DFT results

When the orthorhombic W3NiB3(010) surface in Cmcm, orthorhombic (spin polarisation off) is calculated with r²SCAN, the surface formation energy is 3.5 J m⁻².
We ran r2SCAN+rVV10, from the optical spectrum on hexagonal CsNd3Se4 in P63/mmc, hexagonal and found that its ωp,intra is 3.15 eV.
When cubic Rh7Sn in Fm-3m, cubic is calculated with the Boltzmann equation for a metal (r2SCAN, scaled by Ziman's formula, with PBEsol's spin-orbit correction), the phonon-limited resistivity at 77 K from the Ziman formula (r2SCAN, including any spin-orbit correction) is 1.52 μΩ cm.
We ran r²SCAN on Y3Ru2Cu in P4/mmm and found that its ρ_calc is 7.36 g/cm^3, its formation energy ΔEcp relative to the most competing phases is 7 meV atom⁻¹, its cohesive energy is 5.13 eV atom⁻¹ and its total DOS at the Fermi energy is 0.53 per eV per atom.
We ran r²SCAN on Mg2PdIn2 in I4/mmm and found that its V/N is 21 Å^3/atom.
When pyrochlore yttrium dititanate is calculated with PBE0, the V/N is 12 Å^3/atom. As measured, Y2Ti2O7 (Fd-3m) has a volume of 11.70 Å³/atom (293 K, diffraction).
We ran a model fitted to full electron-phonon transport (PBEsol, on bands fitted to HSE06's) on wolframite-type magnesium tungstate (carriers: holes) and found that its maximum p-type power factor (direction-averaged, from a model fitted to full matrix elements) is 5.8 μW/(cm K²).
We ran HSE06 on monoclinic Ba2MnO3 in C2/c, monoclinic (temperature: 300) (remark: without scattering by spins) and found that its largest principal value of the lattice thermal conductivity tensor at 300 K (HSE06, phonon BTE) is 1.89 W/(m·K), its isotopically pure mean κL at 300 K (HSE06, BTE) is 1.69 W/(m·K), its BTE-calculated a-axis lattice thermal conductivity κL at T = 300 K at the HSE06 level is 1.56 W/(m·K), its κph,b (300 K, HSE06 BTE) is 1.65 W/(m·K) and its BTE-predicted c-direction phonon thermal conductivity κph at 300 K in HSE06 is 1.88 W/(m·K).